DFT results

Zr2VC [P63/mmc] was studied in SevenNet-0 (machine-learned potential), where its C44 equals 20.58 GPa.
Ca₃Sn₂O₇ [Cmcm, #63] was studied in PBE0@PBE, where its calculated E_gap equals 4.9 eV.
In experiments on AlCu (C2/m), the volume is 14.03 Å³/atom (diffraction). AlCu [Pm3̄m, #221] (started as CsCl type) was studied in PBE, where its atomic volume equals 13 Å³ per atom.
TiMoCSn [Pmm2, #25] (at 1.5 GPa) was studied in PBEsol, where its electronic density of states near the Fermi level (within about 0.2 eV) equals 1.066 states/eV per atom.
Within GFN1-xTB (tight binding), Sn₇Ge₂Si₇ [P3m1, #156] is found to have an atomic volume of 27 Å³ per atom.
Within PBEsol, SnSi₂ [P3m1, #156] is found to have an atomic volume of 25 Å³ per atom.
Within PBE, KNbO₂S [P4mm, #99] (+4.5% biaxial strain in the (001) plane, other dimensions held) (remark: without LO-TO splitting) is found to have a highest optical phonon frequency at Γ of 458 cm⁻¹.
In the lab, unstrained BaTiO3 (tetragonal, P4mm) shows a smallest direct gap of 3.05 eV (single crystal, 298 K, from k^2 extrapolation, optical absorption edge). tetragonal barium titanate (-2% uniaxial strain along [001]) was studied in vdW-DF-C09, where its calculated minimum vertical band gap equals 1.952 eV.